Q: What does PBEsol give for Mn4Co2GaSi [P-4m2] (+1.2% biaxial strain in the (001) plane) (remark: doubtful)?
A: The V/N is 11 Å^3/atom.

Task: estimate the r2SCANh result for B3 beryllium telluride.
Answer: computed direct band gap 4.583 eV
When it is measured, the smallest direct gap is 4.1 eV (298 K).

Task: estimate the HSE06 result for KN₃O₆Zn [R3] (lattice fixed to that of KCdN₃O₆).
Answer: computed direct band gap 4.147 eV

Task: estimate the LDA result for Cs₂MnBr₄ (cesium tetrabromomanganate(II)) [I4/mmm] (remark: not the ground state).
Answer: V/N 33 Å^3/atom
Measurements on Cs2MnBr4 (Pnma) find a volume of 38.27 Å³/atom (diffraction).

Task: estimate the OFR2 result for CuTaTe₂ [P2₁/m].
Answer: density of states within about 0.2 eV of the Fermi energy 0.302 states/eV per atom

Q: What does MACE-MPA-0 (machine-learned potential) give for AuCu₃DyIn [R3m] (remark: without LO-TO splitting)?
A: The highest phonon wavenumber at q = 0 (without LO–TO splitting) is 231 1/cm.

Q: What does r2SCAN give for CdRb₂SnTe₄ [I-42m] (remark: without LO-TO splitting)?
A: The highest phonon wavenumber at q = 0 (without LO–TO splitting) is 191 1/cm.

Task: estimate the r2SCAN result for Bi₃O₂Pb₇ [I4/mmm].
Answer: computed band gap 0.0 eV

Q: What does LMBJ give for As₂CuO₆ [P-1] (under uniaxial strain of -1.6% in the [010] direction)?
A: The net spin moment is 0.1 Bohr magnetons per atom.

Task: estimate the r2SCAN+D3(BJ) result for BrCClY₂ [Cm] (Cm-type ordering).
Answer: heat of formation -1.8 eV per atom

Task: estimate the r2SCAN result for Mn₆Mo₂Si₃V [C2/m].
Answer: heat of formation -0.1 eV per atom

Task: estimate the TPSS result for CGe₆Si₃ [R3m] (remark: doubtful: it includes the strain energy of another functional's geometry).
Answer: heat of formation 0.3 eV per atom

Q: What does PET-OMat-S+D3(BJ) (machine-learned potential) give for Xe (xenon) [Fm-3m]?
A: The V/N is 63 Å^3/atom.

Q: What does HSE06+D3(BJ) give for Se₂TaTe₂Zr [P-3m1] (at 0.5 GPa)?
A: The computed band gap is 0.0 eV.

Q: What does PET-OMAD-S (machine-learned potential) give for rhombohedral bismuth (under biaxial strain of -2% in the (10-10) plane)?
A: The strain energy per atom is 4.350 meV atom⁻¹ and the mean in-plane stress (negative in compression) is -0.987 GPa.

Q: What does r2SCAN+D3(BJ) give for Al₂GaTe₃ [C2/m]?
A: The V/N is 31 Å^3/atom.

Q: What does PET-OMat-S (machine-learned potential) give for Al₃Co₅ [P3m1]?
A: The heat of formation is -0.1 eV per atom.

Q: What does r2SCAN give for Ba₂CuPt₃Sn₄ [P-4m2] (at 1 GPa)?
A: The cell length a is 4.732 Å, the unit-cell edge length c is 10.64 Å, the density ρ is 9.750 g/cm3, the average distance from each atom to its closest neighbor is 2.864 Å, the shortest bond length from Ba to its first coordination sphere is 3.519 Å and the longest Ba–neighbour distance in the first coordination sphere is 4.046 Å.

Q: What does PBEsol give for Co₂Ni₂RuSi₁₀ [R3m] (under uniaxial strain of +2.4% in the [0001] direction)?
A: The V/N is 13 Å^3/atom.

Task: estimate the LAK result for F₅In₂Pd [P4/mmm] (under biaxial strain of +1% in the (001) plane).
Answer: density of states within about 0.2 eV of the Fermi energy 0.067 states/eV per atom

Q: What does PBEsol give for Sr2CuGa [R3m]?
A: The V/N is 32 Å^3/atom.

Q: What does GFN1-xTB (tight binding) give for GaAl4P4As [R3m] (+3.6% shear strain between [0001] and [11-20])?
A: The strain energy per atom is 2.764 meV atom⁻¹ and the shear stress τ is 1.136 GPa.

Q: What does PBEsol give for Te₃Ti₂ [R-3]?
A: The heat of formation is -0.8 eV per atom.

Task: estimate the MACE-MPA-0 (machine-learned potential) result for BrMnS₂Sb [C2/m] (under biaxial strain of -1% in the (001) plane).
Answer: strain energy per atom 1.031 meV atom⁻¹ and mean in-plane stress (negative in compression) -0.688 GPa

Q: What does rev-vdW-DF2 give for AlGaS₂Se [Cmc2₁] (under biaxial strain of +0.8% in the (010) plane)?
A: The reciprocal of the direction-averaged inverse hole effective mass is 0.600 m_e, the strain energy per atom is 1.172 meV atom⁻¹ and the mean in-plane stress (negative in compression) is 1.219 GPa.

Task: estimate the r2SCAN result for Mo₂S₈SnTi [P2/m] (at 4 GPa).
Answer: density of states within about 0.4 eV of the Fermi energy 0.306 states/eV per atom

Task: estimate the LDA+U result for P2-sodium cobalt oxide.
Answer: bulk modulus B0 170 GPa

Task: estimate the HSE06 result for FeGaHfPd [I-4m2] (sheared by +2.4% between the [001] and [110] axes).
Answer: net spin moment 0.0 Bohr magnetons per atom

Task: estimate the r2SCAN result for HfGeO₄ (hafnium germanate) [P2₁/c].
Answer: average distance from the Hf site to its 6 nearest neighbors 2.067 Å

Q: What does BLYP give for Sc4AgNi2Li [R-3m] (remark: doubtful: it includes the strain energy of another functional's geometry)?
A: The heat of formation is -0.3 eV per atom.

Task: estimate the PBEsol result for Ca₂Ga₄O₉Sr [R32].
Answer: electron band mass 0.32 m_e

Q: What does r2SCAN+D3(BJ) give for C₆H₄FNO₂ [P1] (at 2 GPa) (remark: doubtful)?
A: The reciprocal of the direction-averaged inverse hole effective mass is 2.192 m_e.